Calculated properties

| Compound | Symmetry | System | expt. | Theory | Remark | Volume [A^3/atom] |
|---|---|---|---|---|---|---|
| PbSnSSe | Pmm2 | ε_biax = -1.5% in the (001) plane | - | PET-OMat-S (machine-learned potential) | - | 27.8 |
| Zn2STe | P3m1 | -1.5% uniaxial strain along [1-100] | - | PET-MAD-S 1.6 (machine-learned potential) | - | 23.8 |
| SnSiGeO6 | P1 | ε_biax = +0.8% in the (010) plane | - | MACE-MPA-0 (machine-learned potential) | - | 15.4 |
| TaNbTiN3 | P-6m2 | uniaxial strain ∥ [11-20]: -1% | - | PBE | - | 10.3 |
| NiW2 | Fm-3m | - | - | SevenNet-l3i5 (machine-learned potential) | - | 16.0 |
| PtPdGeSi | Pm | - | - | r2SCAN | - | 15.6 |
| Fe2Co3Ag3 | P4mm | uniaxial strain ∥ [100]: -1.2% | - | SevenNet-0 (machine-learned potential) | - | 13.6 |
| Pb3C2Ge | P3m1 | - | - | LDA | - | 21.5 |
| K4NaAgCl6 | Cmmm | - | - | MACE-MPA-0+D3(BJ) (machine-learned potential) | - | 27.6 |
| V2MoS6 | P42/mnm | at 10 gigapascals | - | r2SCAN | - | 16.5 |
| Cs2ZnS2 | Ibam | - | - | SevenNet-l3i5 (machine-learned potential) | - | 33.4 |
| RuCoNi2Si8 | R3m | - | - | GFN1-xTB (tight binding) | - | 14.9 |
| cubic trisilicon tetranitride | - | ε_biax = +2.4% in the (001) plane | unstrained Si3N4 (P63/m): volume = 10.42 Å³/atom (diffraction) | PET-OMat-S+D3(BJ) (machine-learned potential) | - | 8.5 |
| Nb3Si | Pm-3m | - | volume = 18.79 Å³/atom (diffraction) | PET-OMAD-S (machine-learned potential) | - | 16.3 |
| Li13Sn5 | P-3m1 | - | volume = 18.20 Å³/atom (diffraction) | PET-OMAD-S (machine-learned potential) | - | 17.5 |
| Sn3SiO8 | Cmmm | - | - | PBE | - | 11.5 |
| CsPbI2Br | Pmmm | P21/m before relaxation | CsPbI2Br (P21/m): volume = 48.16 Å³/atom (295 K, diffraction) | PET-OMAD-S (machine-learned potential) | - | 43.7 |
| LaMn2Ge2 | I4/mmm | - | - | PBE | - | 18.3 |
| AuCuAl4 | I422 | uniaxial strain ∥ [001]: -1% | - | MACE-MPA-0 (machine-learned potential) | - | 16.3 |
| InGa3N3Sb | P3m1 | ε_biax = -0.5% in the (0001) plane | - | GFN1-xTB (tight binding) | - | 15.5 |
| Li4AgF5 | C2/m | ε_biax = +1.5% in the (001) plane | - | PBEsol | - | 9.9 |
| TiNbCl6 | Fm-3m | at 2 gigapascals | - | PBE | - | 27.3 |
| ordered YSc2.5Al0.5N4 | C222 | - | - | r2SCAN | - | 12.0 |
| CuSnO2 | P4mm | - | - | vdW-DF-cx | doubtful: it relaxed to a cell whose proportions differ from the given one's by over 8% | 14.6 |
| Si3C | R3m | - | - | PET-OMat-S (machine-learned potential) | - | 14.9 |
| cubic perovskite BaNbO3 | Pm-3m | uniaxial strain ∥ [110]: -0.75% | unstrained BaNbO3 (Pm-3m): volume = 13.18 Å³/atom (diffraction) | PBE | - | 14.0 |
| ordered W0.5Mo0.5 | C2/m | - | - | EAM (force field) | - | 15.8 |
| SnGeSb2TeSe4 | Cm | - | - | PET-OMat-S (machine-learned potential) | - | 29.5 |
| BAl2N2As | I-4m2 | - | - | rev-vdW-DF2 | - | 12.3 |
| HfZrO4 | Cmmm | -0.8% uniaxial strain along [001] | - | PET-OMat-S (machine-learned potential) | - | 12.9 |
| Li2CaSi2O6 | R-3 | - | - | MACE-MPA-0 (machine-learned potential) | - | 13.8 |
| ordered NiSe0.25Te0.75 | P-6m2 | - | - | MACE-MPA-0 (machine-learned potential) | - | 18.0 |